Co2PdNiGe4 (space group Pm, No. 6), uniaxially strained by +2% along [010]; DFT-PBEsol; density of states N(E) averaged over approximately EF ± 0.2 eV 0.303 states/eV per atom; strain-induced change in total energy 0.969 meV/atom; σ (uniaxial, tension positive) 1.517 GPa
ordered Ga0.5Al0.5BN2 (space group P3m1, No. 156); DFT-PBE; hole effective mass (harmonic mean over directions) 1.088 m_e
Na6LiAuS4 (space group C2/m, No. 12); PET-MAD-S 1.6 (machine-learned potential); V/N 22.7 A^3/atom
LaBiAl2O6 (space group P42/mcm), at 12 GPa; DFT-r2SCAN; conduction-band effective mass 0.48 m_e
InVP2I2 (space group P-6m2, No. 187), +0.5% (0001) biaxial strain; PBE+D3(BJ); unit-cell edge length a 3.783 Å; c lattice constant 12.28 Å; mass density 5.253 g/cm³; mean nearest-neighbour distance 2.673 Å; shortest V–neighbor distance in the first coordination shell 2.444 Å; maximum distance from V to its first-shell neighbors 2.444 Å
ZrSi2CGe2 (space group Imm2, No. 44); DFT-r2SCAN (remark: doubtful: it includes the strain energy of another functional's geometry); formation enthalpy 0.07 eV atom⁻¹
quartz (SiO2) (space group P3_221, No. 154); PBE+D3; V/N 12.3 A^3/atom [experiment: volume = 12.58 Å³/atom (diffraction)]
CaF2 (space group Fm-3m), +1.2% biaxial strain in the (001) plane; DFT-PBEsol (remark: without LO-TO splitting); highest Γ-point phonon frequency 322 1/cm [experiment: unstrained CaF2 (fluorite, Fm-3m): highest zone-centre phonon = 320 cm⁻¹ (Raman spectroscopy)]
Ti2NbTa2C5 (space group R3m), +0.5% biaxial strain in the (10-10) plane; revPBE; density of states N(E) averaged over approximately EF ± 0.2 eV 0.309 states/eV per atom
LaYAl2O6 (space group P4/mmm, No. 123); DFT (LDA); arithmetic mean of the Voigt and Reuss shear moduli 150.8 GPa; polycrystalline Young's modulus (Hill) 370.0 GPa; elastic stiffness c11 401.5 GPa; elastic stiffness c12 143.2 GPa; elastic stiffness c13 134.8 GPa
ZnIn2Se4 (space group Fmm2); PBE+D3(BJ); ΔE vs. I-4 order 3.586 meV/atom
TiCoBi (space group F-43m, No. 216); DFT-PBEsol; static k value 33.6
Al2NP (space group R3m, No. 160); MACE-MPA-0 (machine-learned potential); V/N 15.2 A^3/atom
HfZrAlN3 (space group P3m1, No. 156); HSEsol; calculated energy band gap 0.00 eV
beta-Sn (space group I41/amd); DFT-PBEsol; bulk modulus K 57 GPa [experiment: bulk modulus = 52 GPa (polycrystal, annealed, commercial purity)]
Al6PAs3Sb2 (space group P3m1, No. 156); DFT-PBEsol; calculated energy band gap 0.00 eV